DFT results

BiSb3Te6 (space group Cm) by PBE+D3(BJ) => mean spacing of the layers 6.210 Å
MgNi2P(100) (space group Pnma, no. 62), 16.0 Å thin film by r²SCAN (remark: doubtful: it includes the strain energy of another functional's geometry) => surface energy 1.54 J/m²
rhombohedral antimony(10-11), 14.4 Å thin film by PET-OMAD-S (machine-learned potential) => surface energy 0.34 J/m²
RuNiAl2 (space group Fm-3m, no. 225), gallium substitutional on aluminum, substitution level 1/16 by PBEsol => density of states within about 0.4 eV of the Fermi level 0.366 states/eV per atom
Mg2Ti3O8 (space group P6_3mc, no. 186), neutral magnesium vacancy (6-fold site), 26-atom host supercell, chemical potentials taken from the elemental phases by MACE-MPA-0 (machine-learned potential) => formation energy 8.19 eV
hexagonal vanadium diboride(11-20), 9.0 Å thin film by LDA => density of states within about 0.2 eV of the Fermi level 0.445 states/eV per atom
InGaPAs (space group R3m), neutral In-on-As antisite, under -0.75% of biaxial strain in the (0001) plane (on the ordered crystal's own axes), 28-atom cell, from the pure elements by PBE+D3(BJ) (remark: doubtful: it includes the strain energy of another functional's geometry) => formation energy 2.34 eV
ordered Ge0.375Si0.625 (space group Cm, no. 8) by PBEsol => calculated gap between filled and empty levels 0.193 eV
LaAgF4 (space group R-3m, no. 166) by PBEsol => lattice constant a 4.146 Å, lattice constant c 19.38 Å, density 5.572 g/cm³, mean distance to the nearest neighbour 2.388 Å, shortest distance between two atoms 2.283 Å
ordered InP0.5Sb0.5 (space group P3m1, no. 156) by PW91 => calculated band gap 0.00 eV
PdSn4 (space group Ccce, no. 68) by PET-OMAD-S (machine-learned potential) => volume 23.5 Å³ per atom [measured: volume 23.55 Å³/atom (diffraction)]
zirconium silicate(110) (space group I4_1/amd, no. 141), 9.4 Å thin film by PBE (remark: doubtful: it includes the strain energy of another functional's geometry) => surface energy 1.08 J/m²
Mg4SnSi3N8 (space group P-4) by PBEsol => lattice constant a 4.659 Å, lattice constant c 8.401 Å
AlInO3(11-20) (space group R3c, no. 161), 10.3 Å thin film by PBEsol => ionization potential 6.65 eV
Sb2ScFeO6 (space group R3m, no. 160) by PBEsol (remark: not the ground state) => density 5.305 g/cm³, mean distance to the nearest neighbour 1.977 Å, lattice constant a 5.720 Å, lattice constant c 14.59 Å, mean distance from Sb to its 6 nearest neighbours 2.528 Å
TiCrN2 (space group P4/mmm) by SevenNet-0 (machine-learned potential) => elastic constant C44 62.41 GPa, Poisson's ratio (Hill average) 0.373, longitudinal speed of sound in a polycrystal 8.765 km/s, transverse speed of sound in a polycrystal 3.942 km/s, elastic Debye temperature 628.6 K